Bi3Se4 [R-3m], 2D slab, 2-layer slab by PBE+D3(BJ) -> mean nearest-neighbour distance 2.907 Å, thickness between the outermost atoms 22.46 Å, avg. interlayer spacing 12.47 Å
AuCoSi2(100) surface [Pmn21], t_film = 7.0 Å by DFT (LDA) -> work function φ 5.02 eV
B2 RuSi(110) surface, t_film = 8.3 Å by DFT-PBE -> work function φ 4.89 eV
Ga4Se3S [Cm], sheet, 1 layer by HSE06@PBE -> calculated lowest direct bandgap 3.062 eV
BiP(11-20) surface [R3m], t_film = 10.2 Å by PW91 -> electron affinity 4.23 eV
Zr2HfO6 [C2] by MS2 -> me* 0.63 m_e
CaF2 [Pmc21] by DFT-PBE -> volume per atom 14.7 A^3/atom; vs experiment: CaF2 (Fm-3m): volume 13.59 Å³/atom (diffraction)
MoWN2 [Pnnm] by PET-MAD-S 1.6 (machine-learned potential) -> formation enthalpy -0.41 eV per atom
Cu2Se [Cmcm], As_{Se}, 6.25% As-doped by DFT-PBE -> electronic DOS in a window of about ±0.4 eV centered on the Fermi energy 0.102 states/eV per atom
Ga2Al3InN6 [Pm] by PET-MAD-S 1.6 (machine-learned potential) -> energy relative to the composition-weighted average of InGa5N6 and InAl5N6 in their Pm forms -5.114 meV atom⁻¹
FeGeSi(010) surface [Ima2], t_film = 11.4 Å by DFT-PBEsol -> electronic DOS in a window of about ±0.2 eV centered on the Fermi energy 0.544 states/eV per atom, spin polarization near the Fermi level -8.05 %, maximum site-projected spin moment 1.044 μB
Zn3P2S8 [P-4n2] by PET-OMat-S (machine-learned potential) -> formation enthalpy -0.48 eV per atom
InScN2 [Pmm2] by DFT-PBEsol -> calculated largest Eg near the Fermi energy 1.354 eV, calculated occupied-unoccupied gap 1.354 eV
AlGa4InN6(010) surface [Cm], t_film = 4.9 Å by DFT-PBE -> electron affinity 4.51 eV
Mg2SSe [P-4m2] by r2SCAN+rVV10 -> volume per atom 24.1 A^3/atom
zinc-blende CdS [F-43m], N substituting for S, 1 in 16 by DFT-PBEsol -> cell parameter a 5.780 Å, average distance from the dopant site to its 4 nearest neighbors 2.165 Å, relative variation of the volume per atom -2.922 %
SnWTe3Se [C2/m] by DFT-PBEsol (remark: doubtful: the cell and its end members may not have kept one structure) -> energy relative to the composition-weighted average of WSnTe4 and WSnSe4 in their Imma forms 3.7 meV atom⁻¹
GaAlP2 [R3m], S substituting for P (next to 3 Al and 1 P), 1 in 14 by DFT-r2SCAN -> substitution energy 0.15 eV
Ga4PtRhLi2(10-10) surface [R-3m], t_film = 5.0 Å by AM05 (remark: doubtful: it includes the strain energy of another functional's geometry) -> surface energy γ 1.20 J/m2
Al2TaTi [Amm2], neutral V_{Al} (next to 4 Al, 6 Ta and 2 Ti), 24-site supercell by DFT-PBEsol -> average outward breathing displacement of the defect's nearest neighbours -0.024 Å, largest host-atom relaxation distance 0.054 Å
Fe2PtNi [Pmmm], (110) surface, 4.2 Å film by DFT-PBEsol -> electronic DOS in a window of about ±0.2 eV centered on the Fermi energy 1.181 states/eV per atom, spin polarization near the Fermi level -63.20 %, maximum site-projected spin moment 2.940 μB
Bi2Te3-type In2Te3, 2D slab, 2-layer slab by PBE+D4 -> electronic DOS in a window of about ±0.2 eV centered on the Fermi energy 0.375 states/eV per atom
AgO(101) surface [P42/mmc], t_film = 11.1 Å by SevenNet-l3i5 (machine-learned potential) -> surface energy γ 0.36 J/m2
B32 ZnLi by DFT (LDA) -> electronic DOS in a window of about ±0.2 eV centered on the Fermi energy 0.308 states/eV per atom, average Fermi velocity 10.03 10⁵ m/s
rock-salt SnTe(110) surface [Fm-3m], t_film = 6.8 Å by DFT-PBE -> calculated bandgap 0.00 eV; vs experiment: bulk SnTe (rock-salt, Fm-3m): band gap 0.3 eV (0 K, direct)
Sn3SSe5, 2D slab by DFT-PBE -> calculated largest Eg near the Fermi energy 0.890 eV, calculated occupied-unoccupied gap 0.890 eV
Al4GaP5 [R3m] by PET-OMAD-S (machine-learned potential) -> polycrystalline shear modulus in the Voigt-Reuss-Hill approximation 43.19 GPa, modulus of elasticity (Hill average) 110.2 GPa, elastic tensor component C11 148.3 GPa, elastic tensor component C12 53.34 GPa, elastic tensor component C13 44.18 GPa, elastic tensor component C33 157.1 GPa
GaInO3(0001) surface [R-3], t_film = 14.3 Å by DFT-PBE -> calculated lowest direct bandgap 1.554 eV; vs experiment: bulk GaInO3 (β-Ga2O3 type, C2/m): band gap 3.3 eV (approximate)
PtPI [P3m1], 2D slab, number of layers: 1 by PET-OMAD-S (machine-learned potential) (remark: doubtful: it includes the strain energy of another functional's geometry) -> formation enthalpy -0.11 eV per atom
ZnMgGe2O6 [Cm] by SevenNet-0 (machine-learned potential) (remark: doubtful: the cell and its end members may not have kept one structure) -> energy relative to the composition-weighted average of MgGeO3 and ZnGeO3 in their Cm forms 13.14 meV atom⁻¹
Al3CuNi [P3m1] by DFT-PBE -> cell parameter a 4.104 Å, cell parameter along the c axis 4.932 Å, density 4.690 g/cc, mean nearest-neighbour distance 2.446 Å, shortest interatomic distance d_min 2.429 Å
Hg2MgS3(11-20) surface [P3m1], t_film = 6.2 Å by DFT-PBEsol -> electron affinity 4.29 eV